When Au2MgSiO4 (C2/m) is calculated with Hartree-Fock, the calculated smallest direct gap is 8.696 eV.

When MgZnI2 (P63/mmc) is calculated with DFT (r2SCAN), the calculated smallest direct gap is 2.679 eV.

When CdBeSe2 (I-42d) (on the lattice of MgBeSe2) is calculated with DFT (r2SCAN), the calculated smallest direct gap is 2.514 eV.

When InAl$_{2}$P$_{2}$As (Cm, monoclinic) is calculated with DFT (LDA), the calculated smallest direct gap is 1.569 eV.

When MgTiIrIn (F-43m, cubic) is calculated with r²SCANh, the calculated smallest direct gap is 1.771 eV.

We ran MN15 on Ca$_{2}$BiBr (R-3m, rhombohedral) and found that its calculated smallest direct gap is 1.793 eV.

We ran HSE06+D3(BJ) on ZrSn$_{2}$S$_{4}$Se$_{2}$ (Cm, monoclinic) and found that its calculated smallest direct gap is 1.598 eV, its hole mass (harmonic mean over directions) is 0.397 m_e, its shear modulus (Hill average) is 24.26 GPa, its Young's modulus (Hill average) is 60.75 GPa and its Poisson's ratio (Hill average) is 0.252.

We ran hybrid DFT (HSE06) on Nowotny–Juza lithium zinc phosphide ((111) biaxial strain, ε = -1%) and found that its calculated smallest direct gap is 2.578 eV.

When KLiSe (P-6m2, hexagonal) is calculated with GW (G0W0@HSE06), the calculated smallest direct gap is 4.263 eV.

We ran DD-PBE0 on half-Heusler HfPtGe (+1.2% uniaxial strain parallel to [001]) and found that its calculated smallest direct gap is 1.508 eV.

We ran PBEsol+U on CdMg$_{2}$S$_{2}$Se (Imm2, orthorhombic) and found that its calculated smallest direct gap is 1.962 eV.

We ran rev-vdW-DF2 on elemental nitrogen (Cmcm, orthorhombic) (+3% uniaxial strain parallel to [010]) and found that its calculated smallest direct gap is 7.079 eV. Experimentally, N2 (Pa-3) has an optical gap of 8.5 eV (film, 6 K, VUV absorption).

When Al$_{6}$WO$_{12}$ (R-3, rhombohedral) is calculated with hybrid DFT (HSE06), the calculated smallest direct gap is 4.709 eV and the hole mass (harmonic mean over directions) is 0.979 m_e.

When Si2ClF5 (I4mm) is calculated with GW (G0W0@r²SCAN), the calculated smallest direct gap is 7.763 eV.

We ran hybrid DFT (HSE06) on rhombohedral boron nitride (at p = 1.5 GPa) and found that its calculated smallest direct gap is 6.137 eV. As measured, BN (hexagonal (layered), P63/mmc) has a smallest direct gap of 6.42 eV (film, 300 K, photocurrent excitation spectroscopy).

When SrCd$_{2}$F$_{6}$ (P-31m, trigonal) is calculated with hybrid DFT (HSE06), the calculated smallest direct gap is 6.458 eV.

When MgIn2SeS3 (P1) (+3.6% uniaxial strain along [100]) is calculated with r²SCAN+D4, the calculated smallest direct gap is 2.223 eV.

When ordered CaSe$_{0.25}$Te$_{0.75}$ (Cmmm, orthorhombic) (+3% [010] uniaxial strain, lateral dimensions fixed) is calculated with HSE12s, the calculated smallest direct gap is 2.433 eV.

When ordered Ga$_{0.2}$In$_{0.8}$N (I4/m, tetragonal) is calculated with hybrid DFT (HSE06), the calculated smallest direct gap is 2.113 eV. As measured, Ga0.2In0.8N (alloy, P63mc) has a band gap of 0.98 eV (film, 10 K, photoluminescence).

We ran DFT-PBEsol on Ca$_{6}$Te$_{2}$S$_{3}$Se (C2, monoclinic) (lattice parameters set to Sr$_{6}$Te$_{2}$S$_{3}$Se values) and found that its calculated smallest direct gap is 2.409 eV.

We ran DSH on Mg3ZnSeTe3 (Cm) (-0.75% biaxial strain in the (100) plane) and found that its calculated smallest direct gap is 3.120 eV.

We ran hybrid DFT (HSE06) on cadmium monosulfide (R3m, rhombohedral) and found that its calculated smallest direct gap is 2.169 eV. In experiments on CdS (wurtzite, P63mc), the band gap is 2.41 eV (300 K).

When Al$_{3}$PAs$_{2}$ (I-4m2, tetragonal) ((001) biaxial strain, ε = +2%) is calculated with SG4, the calculated smallest direct gap is 1.574 eV.

We ran hybrid DFT (HSE06) on BeZnSeTe (Pmm2, orthorhombic) (+0.5% uniaxial strain parallel to [001]) and found that its calculated smallest direct gap is 2.326 eV.

When arsenopyrite-type FeAsTe (-3% uniaxial strain parallel to [010]) is calculated with hybrid DFT (HSE06), the calculated smallest direct gap is 1.667 eV, the energy relative to the unstrained cell is 14.21 meV/atom and the uniaxial stress, positive in tension is -8.884 GPa.

When ScIn2N3 (P-3m1) is calculated with WC, the calculated smallest direct gap is 1.063 eV.

We ran HSE03 on PdTl$_{2}$F$_{6}$ (Fm-3m, cubic) (-2.25% [110] uniaxial strain, lateral dimensions fixed) and found that its calculated smallest direct gap is 2.592 eV.

When ordered MgS$_{0.25}$Se$_{0.75}$ (Pm-3m, cubic) is calculated with mBJ, the calculated smallest direct gap is 2.914 eV.

We ran hybrid DFT (HSE06) on RbAgH$_{2}$Br$_{4}$ (I222, orthorhombic) and found that its calculated smallest direct gap is 4.432 eV.

We ran optB86b-vdW on molybdenum dinitride (P6$_{3}$/mmc, hexagonal) (+2.4% [1-100] uniaxial strain, lateral dimensions fixed) and found that its calculated smallest direct gap is 1.187 eV.

We ran DSH on MgTiO3 (R32) (on the lattice of MgHfO3) and found that its calculated smallest direct gap is 3.803 eV. When unstrained MgTiO3 (geikielite, R-3) is measured, the band gap is 3.7 eV.

When CdZn3S3Se (R3m) (+1.5% shear strain between [0001] and [11-20]) is calculated with B3PW91, the calculated smallest direct gap is 2.644 eV.